Crystal  Space group  Case  Functional  Remark  Result  experimental value
In<sub>3</sub>Rh<sub>4</sub>Sc  Pmmm  -  PET-OMat-S (machine-learned potential)  -  formation enthalpy -0.6 eV atom⁻¹  -
TiW2CrN4  P3m1  -1.2% biaxial strain in the (0001) plane  optPBE-vdW  -  computed bandgap energy 0.0 eV  -
Pb2Zn2S3Te  Amm2  at 1 GPa  DFT-PBEsol  -  volume 26 Å³/atom  -
AlBNP  C2/m  -  r2SCAN+rVV10  -  electron effective mass 0.56 m₀  -
MoBaSbO<sub>6</sub>  P-31c  -  PET-OMat-S (machine-learned potential)  -  G<sub>Hill</sub> 32.58 GPa; E<sub>VRH</sub> 86.64 GPa; elastic constant C<sub>11</sub> 174.3 GPa; elastic constant C<sub>12</sub> 105.6 GPa; elastic constant C<sub>13</sub> 42.71 GPa; elastic constant C<sub>33</sub> 96.93 GPa  -
MgAu2SiS4  I-42m  -  DFT-PBEsol  -  D<sub>calc</sub> 5.734 g/cc; avg. NN distance r<sub>NN</sub> 2.268 Å; lattice parameter a 5.536 Å; cell parameter along the c axis 10.86 Å; average distance from the Au site to its 4 nearest neighbors 2.463 Å  -
AlCoSc<sub>2</sub>  P4/mmm  on the lattice of Sc2CoIn  DFT-HSE06  -  computed bandgap energy 0.0 eV  -
C6H11F6N2P  P21/c  at 2 GPa  r2SCAN+rVV10  -  volume 8 Å³/atom  C6H11F6N2P (P21/c) at ambient pressure: volume = 9.88 Å³/atom (173 K, diffraction)
Al<sub>5</sub>As<sub>4</sub>Bi  I-4  -  DFT-PBEsol  without LO-TO splitting  highest Γ-point phonon frequency 346 cm⁻¹  -
Al<sub>2</sub>GeS  I-42d  at 4 GPa  WC  -  computed bandgap energy 1.0 eV  -
FeGa5  I4/mcm  -  DFT-HSE06  -  computed bandgap energy 0.0 eV  -
PbNiLuLi  F-43m  -  PET-OMat-S (machine-learned potential)  -  volume 18 Å³/atom  -